Computed values

compound & space group & system & theory & calculated minimum vertical band gap [eV] & lab value \\
\hline
wurtzite gallium(III) phosphide & - & - & GW (G0W0@PBEsol) & 2.129 & GaP (P63mc): band gap 2.19 eV (nanostructure, film, 10 K, photoluminescence excitation) \\
Y2STe2 & P-6m2 & - & HSEsol & 2.237 & - \\
CaZnO2 & #115 & -0.75% isotropic strain within the (001) plane & PBE0@PBE & 4.299 & - \\
CsTlAs2F12 & #2 & -3.6% (001) biaxial strain, out-of-plane dimension fixed & HSE06@PBE & 6.199 & - \\
In2GaAlS6 & #146 & - & PBEsol+D3 & 1.167 & - \\
cubic potassium hexabromostannate & - & +1.6% (001) biaxial strain, out-of-plane dimension fixed & PBE0@PBE & 3.049 & - \\
InAgSi2O6 & #121 & - & PW91 & 1.309 & - \\
diamond (carbon) & - & - & GW (G0W0@PBE) & 7.385 & smallest direct gap 7.3 eV (diamond, 298 K) \\
BaAl2SnO6 & #155 & - & HSE06@PBE & 1.728 & - \\
GeSi3 & R3m & +1.5% biaxial strain in the (0001) plane & HSE06@PBE & 1.369 & - \\
CdI2-type zirconium diselenide & - & - & r2SCAN+D3(BJ) & 1.341 & smallest direct gap 1.61 eV \\
Pb2ZrTiO6 & I4mm & - & DFT (LDA) & 2.644 & - \\
Mg3ZnS3Se & #25 & -1% isotropic strain within the (001) plane & WC & 2.582 & - \\
InAl3As4 & #8 & -2% strain applied along the [001] axis & DFT-PBE & 1.293 & - \\
GeSiC2 & P-4m2 & -0.75% biaxial strain in the (001) plane & GFN1-xTB (tight binding) & 3.194 & - \\
anatase titania & #141 & at p = 9 GPa & HSE03 & 3.776 & TiO2 (anatase, I41/amd) at ambient pressure: smallest direct gap 3.98 eV (experiment quoted from earlier work) \\